With DFT-r2SCAN, we obtain for the (112) surface of PbZrF6 (space group Cmme) (remark: perhaps lowered by a distortion) a surface energy of 0.37 J/m².
Calculations on a (152) slab of Al₄GaAs₅ (space group Imm2, #44) with DFT-r2SCAN yield a surface energy of 0.83 J/m².
With DFT-r2SCAN, we obtain for a (001) slab of scheelite-type barium molybdate a semilocal electron affinity of 2.77 eV and a semilocal ionisation energy of 7.28 eV.
Calculations on B1 niobium monocarbide with DFT-r2SCAN yield a volume of 11.3 Å³ per atom. Experiment gives NbC (Fm-3m) a volume of 11.16 Å³/atom (diffraction).
With r2SCAN+rVV10, against HSE06's band edges, we obtain for interstitial Ni in Ag2CdSnSe2S2 (space group C2) a defect's donor level, below the conduction-band bottom of 0.18 eV and a defect's deepest level, from the nearer band edge of 0.24 eV.
With DFT-r2SCAN, we obtain for Hg₂GeTe₄ (space group I-4, #82) a shear modulus of 15 GPa and a Young's modulus of 38 GPa.
With DFT-r2SCAN, we obtain for Zr2Rh3Pd3 (space group Pmmm) a density of 10.80 g/cm³, an energy above competing phases of 42 meV/atom, a cohesive energy of 5.76 eV/atom and a states at Fermi level of 0.77 per eV per atom.
Calculations on an Ag substitutional on Hg in BeHg₂Te₃ (space group Cmc2₁, #36) with a hydrogen-like model (on r2SCAN+rVV10's band mass) (remark: a hydrogen-like estimate) yield a defect's acceptor level, above the valence-band top of 0.02 eV and a defect's deepest level, from the nearer band edge of 0.02 eV.
With DFT-r2SCAN, we obtain for a (331) slab of Ga₂Au (space group Fm-3m, #225) a work function of 4.44 eV.
With a hybrid's calculation of manganese's light (HSE06 ΔSCF on r2SCAN+U's structure, scaled to measurement), we obtain for AlZnON (space group Pmc2₁, #26) an energy of Mn²⁺'s emission of 1.695 eV.
With DFT-HSE06, we obtain for Ga₄Ca₃O₉ (space group Cmm2, #35) a theoretical least direct gap of 4.44 eV, a density of 4.20 g/cm³ and an energy above competing phases of -2 meV/atom.
Calculations on a (111) slab of PtFe₅ (space group Cmmm, #65) with DFT-r2SCAN yield a work function of 4.09 eV.
With DFT-r2SCAN, we obtain for a (111) slab of ScDyTe (space group P4/nmm, #129) a surface energy of 0.93 J/m².
With DFT-r2SCAN, we obtain for a neutral S vacancy in RbMgAuS2 (space group Cmme) (S-rich) a defect formation energy of 2.53 eV.
Calculations on Pb2Cu(BO3)2 (space group P21/c) with DFT-r2SCAN yield a density of 7.09 g/cm³, an energy above competing phases of 5 meV/atom and a cohesive energy of 5.36 eV/atom. Experimentally, it has a density of 7.172 g/cm³ (X-ray density).
With DFT-HSE06, we obtain for CuHg2GaS4 (space group I-42m) (no spin) a theoretical band gap of 1.11 eV.
With DFT-r2SCAN, we obtain for a (103) slab of AlRu₄Ge₃ (space group P4/mmm, #123) a work function of 4.59 eV.
With DFT-r2SCAN, we obtain for Pd₂CeGe₂ (space group I4/mmm, #139) a largest atomic moment of 0.96 μB, a magnetisation of 0.00 T, a size of the spin polarisation at Fermi level of 0.00 % and a lead of parallel spins over the best other order of -23 meV per magnetic atom. Experiment gives Pd2CeGe2 (I4/mmm) an ordered moment of 0.85 μB (ThCr2Si2-type tetragonal, powder, for Ce, 1.8 K, neutron diffraction).
Calculations on Sc₃C (space group R-3m, #166) (spin-restricted) with r2SCAN+rVV10 yield a volume of 19.6 Å³ per atom.
With DD-r2SCANH with spin-orbit coupling, we obtain for SnCd₂SiP₄ (space group I-4, #82) an excess of the least direct gap over the band gap by DD-r2SCANH of 0.00 eV.
Calculations on Hf7SnO16 (space group P1) with DFT-r2SCAN yield a density of 9.72 g/cm³, an energy above competing phases of 21 meV/atom and a cohesive energy of 7.42 eV/atom.
Calculations on TaZr₃N₄ (space group Pm-3m, #221) with DFT-r2SCAN yield a bulk modulus of 283 GPa.
Calculations on a (001) slab of SnRuSc (space group I4/mmm, #139) with learned potential, on a structure that it relaxed and DFT didn't yield an adsorption energy of CO by a learned potential, on a structure that it relaxed and DFT didn't of -0.59 eV.
Calculations on a neutral O vacancy in Mg4Sn4O11 (space group P1) with r2SCAN with the RPA's correction yield an energy of a vacancy of O with the RPA's correction of 3.66 eV.
Calculations on ZnKSb (space group P6₃/mmc, #194) with r2SCAN+rVV10 yield a density of 4.12 g/cm³, an energy above competing phases of -99 meV/atom and a cohesive energy of 2.30 eV/atom.
With DFT-HSE06, we obtain for MgSr₂BaSi₂O₈ (space group P-3m1, #164) a net moment of 0.00 μB per atom.
With r2SCAN+rVV10, we obtain for gallium orthoarsenate (GaAsO₄) (space group C222₁, #20) a net moment of 0.00 μB per atom.
Calculations on dichromium phosphide (Cr₂P) (space group P-62m, #189) with r2SCAN+rVV10 yield a largest atomic moment of 3.03 μB, a magnetisation of 0.29 T and a size of the spin polarisation at Fermi level of 58 %.
Calculations on alacranite (As₈S₉) (space group P2/c, #13) with r2SCAN+rVV10 yield a volume of 25.2 Å³ per atom. As measured, it has a volume of 24.85 Å³/atom (diffraction).
With DFT-r2SCAN, we obtain for Rh₂B (space group Pnma, #62) a volume of 11.5 Å³ per atom.
Calculations on VCu₈Sr₇O₁₆ (space group Imm2, #44) with r2SCAN+U yield a density of 5.75 g/cm³, an energy above competing phases of 143 meV/atom and a states at Fermi level of 0.12 per eV per atom.
With DFT-HSE06, we obtain for Mg₃SeS₂ (space group Cc, #9) a theoretical least direct gap of 4.10 eV and a theoretical band gap with spin-orbit coupling of 4.04 eV.